{"compound": "CdXe2Br2", "space_group": "P-3m1", "method": "r2SCAN+D4", "net moment [μB per atom]": 0.00}
{"compound": "trigonal BaCoIO₆", "space_group": "P-31c, #163", "method": "r2SCAN+U", "net moment [μB per atom]": 0.00}
{"compound": "β1-divanadium hydride", "method": "DFT-r2SCAN", "net moment [μB per atom]": 0.00}
{"compound": "monoclinic KGdPdO₃", "space_group": "C2/m, #12", "method": "DFT-r2SCAN", "net moment [μB per atom]": 0.00}
{"compound": "orthorhombic LuMn₄Si₂", "space_group": "Cmmm, #65", "method": "DFT-r2SCAN", "net moment [μB per atom]": 0.00}
{"compound": "trigonal sodium ferrite (NaFeO₂)", "space_group": "P3₁21, #152", "method": "DFT-PBE", "net moment [μB per atom]": 0.00, "measured": "NaFeO2 (R-3m): saturation moment per atom 1.25 μB (in a saturating field, pulsed-field magnetization to 25 T)"}
{"compound": "orthorhombic CoRhGe₂", "space_group": "Pmn2₁, #31", "method": "DFT-r2SCAN", "net moment [μB per atom]": 0.00}
{"compound": "K3P7", "space_group": "R3m", "method": "DFT-r2SCAN", "net moment [μB per atom]": 0.00}
{"compound": "orthorhombic CrThS₃", "space_group": "Pnma, #62", "method": "DFT-PBEsol", "net moment [μB per atom]": 0.00}
{"compound": "ZnGaHfN3", "space_group": "R3m", "method": "DFT-r2SCAN", "net moment [μB per atom]": 0.00}
{"compound": "LiReO4", "space_group": "F-43m", "method": "DFT-PBE", "net moment [μB per atom]": 0.00}
{"compound": "DyPdGe2", "space_group": "Immm", "method": "DFT-PBE", "remark": "4f moments left out", "net moment [μB per atom]": 0.00}